Calculated properties

* stannite SnHgCu2Se4: hybrid DFT (HSE06) theoretical least direct gap 0.35 eV, theoretical band gap with spin-orbit coupling 0.28 eV, density 6.35 g/cm³, energy above competing phases -17 meV/atom; vs lab value: band gap 0.17 eV (stannite, 300 K, direct), density 6.47 g/cm³ (tetragonal, experimental density)
* CsDyCdSe3 [Cmcm]: hybrid DFT (HSE06) (remark: 4f levels left out) theoretical least direct gap 3.07 eV, theoretical band gap with spin-orbit coupling 2.95 eV; vs lab value: band gap 2.57 eV (single crystal, (010) face)
* PtOsSb6 [C2/m]: hybrid DFT (HSE06) theoretical least direct gap 0.11 eV, theoretical band gap with spin-orbit coupling 0.16 eV
* GdTeBr [Pmmn]: hybrid DFT (HSE06) theoretical least direct gap 2.31 eV, theoretical band gap with spin-orbit coupling 2.01 eV
* SnRhCuS4 [P4_122]: hybrid DFT (HSE06) theoretical least direct gap 2.05 eV, theoretical band gap with spin-orbit coupling 2.00 eV
* BiAsTeSe2 [R3m]: hybrid DFT (HSE06) theoretical least direct gap 0.69 eV, theoretical band gap with spin-orbit coupling 0.24 eV
* In2O5P [P-1]: hybrid DFT (HSE06) theoretical least direct gap 3.60 eV
* RhLa3O6 [R-3]: hybrid DFT (HSE06) theoretical least direct gap 3.51 eV, theoretical band gap with spin-orbit coupling 3.43 eV, density 6.62 g/cm³, energy above competing phases 55 meV/atom
* VNaCs2O4 [P2_1/m]: hybrid DFT (HSE06) theoretical least direct gap 5.68 eV, theoretical band gap with spin-orbit coupling 5.58 eV
* CaB2C6 [Fmm2]: hybrid DFT (HSE06) theoretical least direct gap 1.02 eV
* SrSi6N8 [Imm2]: hybrid DFT (HSE06) theoretical least direct gap 4.86 eV
* Li2GeTeO6 [R3]: hybrid DFT (HSE06) theoretical least direct gap 5.62 eV, theoretical band gap with spin-orbit coupling 5.41 eV, density 4.93 g/cm³, energy above competing phases -21 meV/atom; vs lab value: band gap 4.65 eV (powder, diffuse reflectance)
* Ba3Ca2Si2N6 [C2/c]: hybrid DFT (HSE06) theoretical least direct gap 2.77 eV
* Nb3TiO6 [R-3]: hybrid DFT (HSE06) theoretical least direct gap 1.54 eV
* zinc-blende BePo [F-43m]: r2SCAN+rVV10 theoretical least direct gap 2.25 eV
* Zn2OTe [I-42d]: hybrid DFT (HSE06) theoretical least direct gap 1.42 eV, theoretical band gap with spin-orbit coupling 0.99 eV
* silver thiophosphate (Ag3PS4) [Pmn2_1]: hybrid DFT (HSE06) theoretical least direct gap 2.34 eV, theoretical band gap with spin-orbit coupling 2.31 eV; vs lab value: band gap 2.43 eV (powder, diffuse reflectance), optical gap 2.43 eV (at room temperature, by diffuse reflectance)
* half-Heusler BiCoZr: r2SCANh theoretical least direct gap 2.46 eV, theoretical band gap with spin-orbit coupling 1.51 eV, density 10.21 g/cm³, energy above competing phases -34 meV/atom
* sphalerite zinc telluride: hybrid DFT (HSE06) theoretical least direct gap 2.23 eV; vs lab value: band gap 2.25 eV (sphalerite, at Γ)
* SnBeCu2Te4 [I-4]: hybrid DFT (HSE06) theoretical least direct gap 0.98 eV
* potassium tetraperoxoniobate (K3Nb(O2)4) [I-42m]: hybrid DFT (HSE06) theoretical least direct gap 4.78 eV, theoretical band gap with spin-orbit coupling 4.64 eV
* AuCs4Cl3 [P4/mmm]: hybrid DFT (HSE06) theoretical least direct gap 3.28 eV, theoretical band gap with spin-orbit coupling 2.75 eV
* SrLaFeO4 [P4/nmm]: r2SCAN+U theoretical least direct gap 2.84 eV
* CuPrSe2 [P2_1/c]: hybrid DFT (HSE06) (remark: 4f levels left out) theoretical least direct gap 1.60 eV, theoretical band gap with spin-orbit coupling 1.53 eV